Q: What does r²SCAN give for In5CuS4Se4 (space group P-42m)?
A: The m_e* is 0.15 m_0.

Task: estimate the PBEsol result for Cu3Si4 (space group I4/mmm) (remark: without LO-TO splitting).
Answer: highest phonon wavenumber at q = 0 (without LO–TO splitting) 396 cm-1

Task: estimate the AM05 result for rock-salt TiC (space group Fm-3m) (+1.5% uniaxial strain along [001]).
Answer: atomic volume 10.0 Å3/atom
Experimentally, unstrained TiC (Fm-3m) has a volume of 10.13 Å³/atom (diffraction).

Q: What does rVV10 give for SrO4I2 (space group Ccce)?
A: The atomic volume is 19.4 Å3/atom.

Task: estimate the LAK result for Ru6YP4 (space group P-6m2).
Answer: D(E) averaged from about 0.4 eV below to about 0.4 eV above E_F 0.437 states/eV per atom

Task: estimate the r²SCAN+rVV10 result for α-Bi2SeO5 (space group Aem2).
Answer: atomic volume 15.7 Å3/atom
Experimentally, it has a volume of 15.91 Å³/atom (293 K, diffraction).

Q: What does WC give for BaLi2P2 (space group I4/mmm)?
A: The atomic volume is 19.6 Å3/atom.

Task: estimate the PET-MAD-S 1.6 (machine-learned potential) result for Mg3BN3 (space group P4/mmm).
Answer: polycrystalline shear modulus in the Voigt-Reuss-Hill approximation 50.08 GPa, Hill Young's modulus E_H 131.7 GPa, C11 275.6 GPa, C12 26.24 GPa, C13 42.78 GPa and C33 292.9 GPa